At the DFT (r2SCAN) level, Ho1 Ru1 Si1 (Pnma) shows a bulk modulus K of 144 GPa.

Measurements on BaO2 (I4/mmm) find a bulk modulus of 105 GPa. According to DFT (r2SCAN), BaO2 (Pnma) has a bulk modulus K of 66 GPa.

At the r²SCAN+rVV10 level, C6H8N10 (P2_1/c) shows a bulk modulus K of 18 GPa.

In the lab, Ca1 O6 Si2 Zn1 (C2/c) shows a bulk modulus of 109.6 GPa (single crystal, high-pressure single-crystal X-ray diffraction). According to DFT (r2SCAN), Ca1 O6 Si2 Zn1 (C2/c) has a bulk modulus K of 91 GPa.

According to DFT (r2SCAN), Au5 Ba1 In1 (I-4m2) has a bulk modulus K of 89 GPa.

At the DFT (r2SCAN) level, Al6 Cu3 Ir1 (P3m1) shows a bulk modulus K of 130 GPa.

According to DFT (r2SCAN), Ag1 F6 Sb1 (Fm-3m) has a bulk modulus K of 31 GPa.

According to DFT (r2SCAN), La4Cu3O4Se4 (I-42m) has a bulk modulus K of 75 GPa.

At the DFT (r2SCAN) level, S3 Sb1 Y4 (Cmmm) shows a bulk modulus K of 87 GPa.

According to DFT (r2SCAN), BaCa6Mg2 (C2/m) has a bulk modulus K of 19 GPa.

At the DFT (r2SCAN) level, Ge3 Pt2 Y3 (Cmcm) shows a bulk modulus K of 110 GPa.

According to DFT (r2SCAN), Co1 Ir5 (C2/m) has a bulk modulus K of 336 GPa.

According to DFT (r2SCAN), Al2 Ga1 Pd1 (P2_1/m) has a bulk modulus K of 99 GPa.

According to r²SCAN+U, NaFePO4 (Pnma) has a bulk modulus K of 95 GPa.

Measurements on Fe3O4 (magnetite, inverse spinel, Fd-3m) find a bulk modulus of 185.7 GPa (single crystal, adiabatic, GHz ultrasonic interferometry). According to r²SCAN+U, h-Fe3O4 (Cmcm) has a bulk modulus K of 197 GPa.

At the DFT (r2SCAN) level, B4 Nb1 Ta2 W1 (Amm2) shows a bulk modulus K of 308 GPa.

At the DFT (r2SCAN) level, B2 Rh3 (Fdd2) shows a bulk modulus K of 244 GPa.

At the DFT (r2SCAN) level, Ag1 Ga4 Zn7 (P-3m1) shows a bulk modulus K of 79 GPa.

At the DFT (r2SCAN) level, Na9Sn4 (P63/mmc) shows a bulk modulus K of 20 GPa.

At the r²SCAN+rVV10 level, Al2 As4 Ba3 (C2/c) shows a bulk modulus K of 45 GPa.

According to DFT (r2SCAN), Cu2 Fe1 Pd2 (C2/m) has a bulk modulus K of 173 GPa.

According to DFT (r2SCAN), Cr1 Mo1 Zr1 (Imma) has a bulk modulus K of 148 GPa.

At the r²SCAN+U level, orthorhombic LuFeO3 (Pnma) shows a bulk modulus K of 199 GPa.

At the DFT (r2SCAN) level, Lu6 O12 W1 (R-3) shows a bulk modulus K of 165 GPa.